Crystal, Symmetry, experiment, Functional, Remark, Magnetic moment per atom [μB/atom]
RhC₂O₅, Pca2₁, -, r²SCAN+rVV10, -, 0.00
Zn₂Ga₃Ge₅, P1̄, -, DFT-r2SCAN, -, 0.00
MoSe, I4/mmm, -, r²SCAN+rVV10, -, 0.00
Y2Ge3N4, P21/c, -, DFT-r2SCAN, -, 0.00
Pt2In2Te5, P-3m1, -, r²SCAN+rVV10, -, 0.00
CaAl₂HfO₆, P4/mmm, -, DFT-r2SCAN, -, 0.00
ThTi₆N₂, P1, -, DFT-r2SCAN, the magnetic order is undecided, 0.00
CaAg2HfO4, C2/c, -, DFT-r2SCAN, -, 0.00
CoSi₉, P3̄m1, -, DFT-r2SCAN, -, 0.00
Cd₂VO₃(PO₄), P2₁, -, DFT-r2SCAN, -, 0.00
ZrMoGa₃, C2, -, DFT-r2SCAN, -, 0.00
SrScCoRuAg, Pmc21, -, DFT-r2SCAN, -, 0.00
In₈C, P3̄m1, -, DFT-r2SCAN, -, 0.00
LaCuZrN₂, P4/mmm, -, DFT-r2SCAN, -, 0.00
Cu₂CdO₂, P4̄c2, -, r²SCAN+rVV10, -, 0.00
WCr₂Be₄B₄, I4/mmm, -, DFT-r2SCAN, the magnetic order is undecided, 0.00
TbFe₂Ge₂, I4/mmm, "saturation moment per atom 1.7 μB (in a saturating field, along c, 2 K, SQUID magnetisation at 70 kOe)", DFT-r2SCAN, 4f moments left out, 1.06
Al₂WO₆, P3̄1m, -, r²SCANh, -, 0.00
NiPtCu, I4mm, -, DFT-r2SCAN, the magnetic order is undecided, 0.32
pyrite-type nickel disulfide, -, -, r²SCAN+rVV10, -, 0.00
NiSO3·5H2O, P1, -, r²SCAN+rVV10, the magnetic order is undecided, 0.10
AgZn₃ScSe₅, Pmn2₁, -, r²SCAN+rVV10, -, 0.00
ZrV2O4, Fd-3m, -, r²SCAN+U, -, 0.00
Fe9Si3O16, R3m, -, DFT-r2SCAN, -, 1.00
Ta6NbBi, Pm-3, -, DFT-r2SCAN, -, 0.00
Y₂ZnRuO₆, P2₁/m, -, DFT-HSE06, the magnetic order is undecided, 0.20
TaPt, Pmma, -, DFT-r2SCAN, the magnetic order is undecided, 0.00
MgCr₂Te₄, Fd3̄m, -, r²SCAN+rVV10, -, 0.86
SnIrS₄, Pm, -, r²SCAN+rVV10, -, 0.00
HfP₂Se₇, C2/c, -, r²SCAN+rVV10, -, 0.00
AlGe₃MoN₅, P1̄, -, DFT-r2SCAN, -, 0.00
Ni₃GeS₅, Pmn2₁, -, r²SCAN+rVV10, -, 0.00